HSE06 run on ordered In0.4Ga0.6As0.2Sb0.8 (space group #44), (010) slab, 8.8 Å thick layer finished: IP = 4.83 eV
PBEsol run on LaGd2Al3F18 (space group #71) (remark: doubtful) finished: hole eff. mass (directional harmonic avg.) = 5.819 m_e
HSE06 run on Mg3Zn4O7 (space group #5), Cl replacing O (site 3 of 4), site fraction 1/14 finished: computed largest energy gap near the Fermi level = 3.163 eV, computed E_gap (HOMO-LUMO) = 0.000 eV
r2SCAN run on TaPd2 (space group Immm), Ti substituting for Pd, 1 in 18 finished: electronic DOS in a window of about ±0.4 eV centered on the Fermi energy = 0.639 states/eV per atom
PBEsol+DMFT run on Sc5RuPd4 (space group #123) finished: maximum PM-phase persistent d-shell moment = 0.018 μB, max. instantaneous d moment = 1.427 μB
vdW-DF3-opt2 run on TaRh (space group #51), (001) slab, 14.3 Å thick layer finished: WF = 4.79 eV
r2SCAN run on Cs2IrClBr5 (space group #107), (100) slab, 11.0 Å thick layer finished: net spin moment = 0.11 Bohr magnetons per atom
BLYP run on LaYOs4 (space group F-43m) finished: electronic DOS in a window of about ±0.4 eV centered on the Fermi energy = 1.127 states/eV per atom
r2SCAN run on LiCoC4O4 (space group #215), B replacing C, 25% B doping finished: a-axis length = 5.547 angstrom, avg. dopant–NN distance = 1.231 angstrom, lattice volume change on a per-atom basis = -1.384 %
TPSS run on Sr2BiNbO6 (space group #146), neutral O vacancy (4-fold site), 30 atoms per supercell finished: computed largest energy gap near the Fermi level = 1.334 eV, computed E_gap (HOMO-LUMO) = 0.919 eV
HISS run on HfTaNbN3 (space group P3m1), neutral O interstitial, 48-atom cell finished: electronic DOS in a window of about ±0.4 eV centered on the Fermi energy = 0.208 states/eV per atom
r2SCAN run on Ca2MgAl3 (space group #166), Sn replacing Al, site fraction 1/24 finished: a-axis length = 5.795 angstrom, length of lattice vector c = 14.04 angstrom, average bond length at the dopant site (6 nearest neighbors) = 2.980 angstrom, lattice volume change on a per-atom basis = 0.670 %
HSE06 run on Nb4ZnSi (space group #124), (101) slab, 7.8 Å thick layer finished: WF = 4.02 eV
PBEsol run on VCrPt6 (space group #123), Al replacing Pt (next to 8 Pt and 4 V), site fraction 1/24 finished: electronic DOS in a window of about ±0.4 eV centered on the Fermi energy = 0.874 states/eV per atom, spin polarization around the Fermi energy = 63.19 %, net magnetic moment of the simulation cell (spin only) = 16.92 μB, highest spin moment of any atom = 3.064 μB
r2SCAN+D4+SOC run on AuBi2Sb (space group R-3m), (10-10) surface, 6.2 Å film (remark: doubtful: it includes the strain energy of another functional's geometry) finished: surface energy σ = 0.49 J/m²
LDA run on SrMg8Zn4 (space group I4/mmm), neutral N interstitial, 52-atom cell, from the pure elements (remark: doubtful: it includes the strain energy of another functional's geometry) finished: ΔEf = -2.00 eV
r2SCAN+SOC run on CsTe4 (space group #14), neutral Te interstitial, supercell size: 40 atoms, chemical potential limit: Cs-rich (remark: doubtful: it includes the strain energy of another functional's geometry) finished: ΔEf = 1.53 eV
LDA run on FePd2Cu (space group P4/mmm) finished: computed electronic band gap = 0.00 eV
PBEsol run on ordered Y4CSe0.5S1.5 (space group #12) finished: cell volume per atom = 22.4 Å³/atom
SCAN+rVV10 run on PtS2 (platinum disulfide) (space group #61), two-dimensional (2D) nanosheet, layer count 4 finished: computed electronic band gap = 1.62 eV; vs measured: PtS2 (1T layered, P-3m1): band gap 1.03 eV (few layers, film, 3.8 nm, 77 K, STS)
r2SCAN run on permingeatite (Cu3SbSe4), Ta replacing Sb, site fraction 1/4 finished: substitutional energy = -1.54 eV
HSE06 run on Ag2ZnSiS4 (space group Pc), Bi substituting for S (site 4 of 4), 1 in 16 finished: a-axis length = 6.433 angstrom, lattice parameter b = 6.735 angstrom, length of lattice vector c = 10.26 angstrom, average bond length at the dopant site (4 nearest neighbors) = 2.753 angstrom, lattice volume change on a per-atom basis = 3.049 %
HSE06 run on SrNiGa3 (space group #107), (100) slab, 4.3 Å thick layer finished: WF = 3.35 eV
HSE06 run on Cr2InCl6 (space group P-31m), (11-20) surface, 12.4 Å film finished: net spin moment = 0.78 Bohr magnetons per atom